[DFT (r2SCAN)] α-Ti [P63/mmc], +3% shear strain between [11-20] and [1-100]: lowest optical-branch frequency at the BZ center (negative for an imaginary mode) = 144.1 cm⁻¹
[DFT (LDA)] TaPt [No. 51]: lowest optical-branch frequency at the BZ center (negative for an imaginary mode) = 70.68 cm⁻¹
[DFT (r2SCAN)] hexagonal chromium disilicide, -2.4% strain applied along the [0001] axis: lowest optical-branch frequency at the BZ center (negative for an imaginary mode) = 209.7 cm⁻¹, lattice thermal conductivity (κxx + κyy + κzz)/3 at 300 K = 28.13 W/mK, κL perpendicular to c at 300 K = 22.75 W/mK, lattice thermal conductivity in the c direction at 300 K = 38.88 W/mK, Tr(κL)/3 at 300 K with zero isotopic mass variance = 29.77 W/mK [experimental value: unstrained CrSi2 (P6222): thermal conductivity 10.6 W/(m K) (293 K), thermal conductivity 10.5 W/(m K) (single crystal, in the basal plane, 300 K, less the electrons' part), thermal conductivity 14.5 W/(m K) (single crystal, along c, 300 K, less the electrons' part)]
[DFT (r2SCAN)] IrNi5 [No. 65], (010) biaxial strain, ε = -1.5%: lowest optical-branch frequency at the BZ center (negative for an imaginary mode) = 144.6 cm⁻¹
[DFT (PBEsol)] BaSr2Mg [No. 99]: lowest optical-branch frequency at the BZ center (negative for an imaginary mode) = 56.96 cm⁻¹, phonon-limited basal-plane resistivity at 300 K = 51.58 μΩ cm, e-ph resistivity at 300 K (I ∥ c) = 79.48 μΩ cm, λep = 0.312, electronic mean free path at T = 300 K = 5.690 nm
[hybrid DFT (HSE06)] Heusler Co2MnGa [No. 225], +1.6% strain applied along the [110] axis (remark: doubtful): lowest optical-branch frequency at the BZ center (negative for an imaginary mode) = 169.1 cm⁻¹
[hybrid DFT (HSE06)] L12 Pt3In [No. 221], ε_biax = +1.6% in the (111) plane, all other strains zero: lowest optical-branch frequency at the BZ center (negative for an imaginary mode) = 93.17 cm⁻¹
[PET-MAD-S 1.6 (machine-learned potential)] Nb2Pt [No. 140], P = 12 GPa: lowest optical-branch frequency at the BZ center (negative for an imaginary mode) = 91.79 cm⁻¹
[SevenNet-0 (machine-learned potential)] HfAlC2 [No. 123]: lowest optical-branch frequency at the BZ center (negative for an imaginary mode) = 195.1 cm⁻¹
[vdW-DF] hydrogen (H) [No. 205], P = 1 GPa: lowest optical-branch frequency at the BZ center (negative for an imaginary mode) = -84.50 cm⁻¹
[DFT (r2SCAN)] CrNi3Zn2 [No. 123], using the MoNi3Zn2 cell parameters: lowest optical-branch frequency at the BZ center (negative for an imaginary mode) = 102.6 cm⁻¹
[DFT (r2SCAN)] CaAl2Ge2O8 [No. 147]: lowest optical-branch frequency at the BZ center (negative for an imaginary mode) = 97.55 cm⁻¹, lattice thermal conductivity (κxx + κyy + κzz)/3 at 300 K = 6.445 W/mK, κL perpendicular to c at 300 K = 7.227 W/mK, lattice thermal conductivity in the c direction at 300 K = 4.881 W/mK, Tr(κL)/3 at 300 K with zero isotopic mass variance = 6.501 W/mK
[DFT (PBEsol)] ordered SnS1.75Te0.25 [No. 160]: lowest optical-branch frequency at the BZ center (negative for an imaginary mode) = 50.61 cm⁻¹
[PET-OMat-S (machine-learned potential)] Ta5Rh [No. 123], (001) biaxial strain, ε = +1%: lowest optical-branch frequency at the BZ center (negative for an imaginary mode) = 63.59 cm⁻¹
[DFT (r2SCAN)] Ba2BeN2 [No. 139], -0.75% strain applied along the [100] axis: lowest optical-branch frequency at the BZ center (negative for an imaginary mode) = 71.63 cm⁻¹
[DFT (PBEsol)] rock-salt GaN [Fm-3m], +4.5% biaxial strain in the (110) plane: lowest optical-branch frequency at the BZ center (negative for an imaginary mode) = -153.1 cm⁻¹